Computed values

| crystal | space group | system | experiment | theory | remark | result |
|---|---|---|---|---|---|---|
| ordered Mg0.25Zn0.75S | P-43m, #215 | Cl on the S site, 1 in 16 | Mg0.25Zn0.75S (alloy, P63mc): band gap = 3.95 eV (film, 300 K, optical transmission) | PBEsol | - | calculated largest gap near EF 2.161 eV; calculated electronic gap between occupied and empty levels 0.000 eV |
| ordered Ta0.6Nb0.4N | P-6m2, #187 | neutral N vacancy (next to 3 Nb and 3 Ta), 40-atom cell | - | PBEsol | - | N(E) within ~0.4 eV of EF 0.204 states/eV per atom |
| LiBC2O4F2 | Cmcm | neutral C vacancy, 40-atom cell, from the pure elements | - | MACE-MPA-0 (machine-learned potential) | - | defect formation energy 2.75 eV |
| ordered In0.2Al0.8P0.8As0.2 | R3m, #160 | - | - | PET-OMAD-S+D3(BJ) (machine-learned potential) | - | elastic stiffness coefficient c44 32.16 GPa; νH 0.300; theoretical Vickers hardness (Hv, empirical model) 5.602 GPa; longitudinal acoustic velocity (polycrystalline average) 6.280 km s⁻¹; polycrystalline shear wave velocity 3.359 km s⁻¹; Debye temperature from elastic wave velocities 403.0 K |
| (010)-oriented iron(II) tantalate surface | C2/m, #12 | 3.8 Å film | - | PBEsol | - | VBM depth below vacuum 4.23 eV |
| CoCu | R-3m, #166 | - | - | MEAM (force field) | - | atomic volume 11.5 Å^3/atom |
| Sc3NiIn2 | P4/mmm, #123 | - | - | r²SCAN | - | N(E) within ~0.4 eV of EF 0.574 states/eV per atom; spin polarization near the Fermi level 10.19 %; max. atomic spin moment ms 0.385 μB |
| Pt8Ni | I4/mmm, #139 | - | - | PET-OMat-S (machine-learned potential) | without LO-TO splitting | highest phonon wavenumber at q = 0 (without LO–TO splitting) 173 1/cm |
| (11-20)-oriented cesium tribromide surface | R-3m, #166 | 6.4 Å film | - | PBEsol | - | electron affinity χ 4.47 eV |
| BaIr | R-3m | (11-20) surface, 4.4 Å film | - | r²SCAN | - | N(E) within ~0.2 eV of EF 0.464 states/eV per atom; max. atomic spin moment ms 0.000 μB |
| VTeI | P21/m, #11 | - | - | r2SCAN+D3(BJ) | doubtful | effective mass of electrons 2.82 m0 |
| K2FeNiCl6 | C2, #5 | - | - | r²SCAN | doubtful: it includes the strain energy of another functional's geometry | mixing energy relative to KFeCl3 and KNiCl3 in the C2/m structure -41.30 meV/atom |
| Sr3IrC3P2N | Pm, #6 | - | - | CAM-B3LYP | - | calculated energy gap 2.80 eV |
| Cu3Sn | I4/mmm, #139 | neutral Sn vacancy, 32-atom cell, Sn-rich | - | PBEsol | doubtful | defect formation energy 1.20 eV |
| TiRhCu | I4mm, #107 | - | - | r²SCAN | - | N(E) within ~0.4 eV of EF 0.493 states/eV per atom |
| Ba3Pt7Ga2 | C2/m, #12 | - | - | r²SCAN | - | lattice parameter along the a axis 9.956 Å; b lattice parameter 5.747 Å; unit-cell edge length c 9.180 Å; mass density 13.00 g/cm^3; average nearest-neighbor distance ⟨dNN⟩ 2.754 Å; ∠(a, c) of the conventional cell 111.2 ° |